Q: What does revTPSS give for Hf3N8Zr5 (No. 187) (P-6m2 ordering, 12% unlike pairs) (remark: doubtful: it includes the strain energy of another functional's geometry)?
A: The formation energy is -1.8 eV per atom.

Task: estimate the PBE result for Ga3Pb5 (No. 47).
Answer: average volume per atom 28 Å³ per atom

Q: What does PBEsol give for P4PdZn (No. 7) (uniaxial strain ∥ [001]: -3%)?
A: The ΔE vs. the undeformed cell is 6.661 meV/atom and the uniaxial stress (+ tensile, − compressive) is -4.158 GPa.

Q: What does PBEsol give for AsIn4P3 (No. 8) (+0.5% (010) biaxial strain)?
A: The average volume per atom is 26 Å³ per atom.

Q: What does HSE06 give for Br6Cs2LiSb (No. 38)?
A: The calculated energy band gap is 0.9 eV.

Q: What does PW91 give for rock-salt YSb (Fm-3m) (at 1.5 GPa)?
A: The D(E) averaged from about 0.2 eV below to about 0.2 eV above EF is 0.143 states/eV per atom.

In experiments on Ag3SbS3 (R3c), the volume is 21.94 Å³/atom (diffraction).
Q: What does PET-OMAD-S+D3(BJ) (machine-learned potential) give for pyrargyrite Ag3SbS3 (R3c)?
A: The average volume per atom is 20 Å³ per atom.

Task: estimate the MACE-MPA-0 (machine-learned potential) result for Pt2In3Ga (P-4m2) (-1% uniaxial strain along [100]).
Answer: ΔE vs. the undeformed cell 0.451 meV/atom and uniaxial stress (+ tensile, − compressive) -0.645 GPa

Q: What does PBEsol give for Pb2STe (No. 5)?
A: The mass per unit volume is 8.076 g cm⁻³, the mean nearest-neighbour (NN) spacing is 3.001 Å, the a-axis length is 7.579 Å, the unit cell dimension b is 13.11 Å, the c-axis lattice parameter is 7.582 Å and the conventional unit cell angle β is 109.9 degrees.

Task: estimate the SevenNet-0 (machine-learned potential) result for GeSi (No. 8) (+3.6% (001) biaxial strain).
Answer: average volume per atom 23 Å³ per atom

Q: What does PET-OMat-S (machine-learned potential) give for CrFeN2 (No. 115)?
A: The average volume per atom is 10 Å³ per atom.

Task: estimate the PET-MAD-S 1.6 (machine-learned potential) result for NbScSi2Te8 (No. 8).
Answer: average volume per atom 29 Å³ per atom

Task: estimate the r2SCAN result for Hf3TiN4 (Pmm2) (-2.25% uniaxial strain along [001]) (remark: doubtful).
Answer: ΔE vs. the undeformed cell 8.995 meV/atom

Q: What does PBEsol give for CaYPS (P4/mmm)?
A: The compression modulus is 76 GPa.

Q: What does PBEsol give for Sn (No. 221) (remark: doubtful)?
A: The D(E) averaged from about 0.4 eV below to about 0.4 eV above EF is 0.557 states/eV per atom.

As measured, Ni (Fm-3m) has a saturation moment per atom of 0.6 μB (bulk).
Task: estimate the LDA (VWN) result for Ni (Fm-3m).
Answer: magnetic moment per atom 0.6 Bohr magnetons per atom

Q: What does AM05 give for Pt2Ni6GeSi3 (Pm) (remark: doubtful: the average over energy may be far from the value at the Fermi level itself, and can even change the other way)?
A: The D(E) averaged from about 0.4 eV below to about 0.4 eV above EF is 0.378 states/eV per atom.

Task: estimate the PBEsol result for Co2W (No. 164).
Answer: formation energy 0.3 eV per atom

Q: What does r2SCAN+D3(BJ) give for HfPtSe4 (No. 12) (-1% (100) biaxial strain)?
A: The maximum distance from Se to its first-shell neighbors is 2.657 Å and the strain along the (100) plane normal is 0.789 %.

Q: What does HSE06@PBE give for defect chalcopyrite Ga2S4Zn?
A: The calculated energy band gap is 3.5 eV.

Task: estimate the PBE+U result for As4Eu3GeNa3 (No. 186).
Answer: average volume per atom 28 Å³ per atom

Task: estimate the PBEsol result for AuPt7 (No. 225) (remark: without LO-TO splitting).
Answer: highest phonon wavenumber at q = 0 (without LO–TO splitting) 200 cm⁻¹

Q: What does SevenNet-0 (machine-learned potential) give for a 2D sheet of S2Se2TaW?
A: The formation energy is -0.8 eV per atom.

Task: estimate the PW91 result for Pt2Au2CdGe (P-6m2).
Answer: calculated energy band gap 0.0 eV

Task: estimate the PBEsol result for cubic perovskite YAlO3 (Pm-3m).
Answer: conduction-band effective mass 0.45 m₀

Task: estimate the PBEsol result for AlAs2Ga (No. 156) (remark: doubtful).
Answer: relative permittivity εr (electronic contribution, averaged over directions) 11.76 and isotropically averaged refractive index n(λ → ∞) 3.429

Q: What does LDA give for Ba2LaFe3O9 (P-3m1) (+1% uniaxial strain along [11-20])?
A: The a-axis length is 5.428 Å, the c-axis lattice parameter is 6.598 Å, the mass per unit volume is 7.108 g cm⁻³, the mean nearest-neighbour (NN) spacing is 2.068 Å, the shortest La–X distance (X in the first shell) is 2.615 Å and the maximum distance from La to its first-shell neighbors is 2.740 Å.

Q: What does PBEsol give for Al3BGa2N6 (No. 157) (-1% (0001) biaxial strain)?
A: The a-axis length is 5.224 Å, the c-axis lattice parameter is 4.923 Å, the mass per unit volume is 4.499 g cm⁻³, the mean nearest-neighbour (NN) spacing is 1.762 Å, the shortest Ga–X distance (X in the first shell) is 1.939 Å and the maximum distance from Ga to its first-shell neighbors is 1.963 Å.

Q: What does PBEsol give for Mg3Zn2CdO6 (Pm) (-0.8% uniaxial strain along [010])?
A: The calculated energy band gap is 1.1 eV.

Task: estimate the r2SCAN result for CdGeCO (P3m1).
Answer: D(E) averaged from about 0.2 eV below to about 0.2 eV above EF 0.590 states/eV per atom and average band velocity magnitude at EF 3.150 10⁵ m/s

Q: What does PBEsol give for NiPdSi2 (No. 11) (-0.5% (001) biaxial strain)?
A: The a-axis length is 5.295 Å, the unit cell dimension b is 3.399 Å, the c-axis lattice parameter is 5.860 Å, the mass per unit volume is 6.968 g cm⁻³, the mean nearest-neighbour (NN) spacing is 2.326 Å and the shortest Pd–X distance (X in the first shell) is 2.429 Å.

Task: estimate the MACE-MPA-0 (machine-learned potential) result for Al6Fe (No. 63).
Answer: average volume per atom 15 Å³ per atom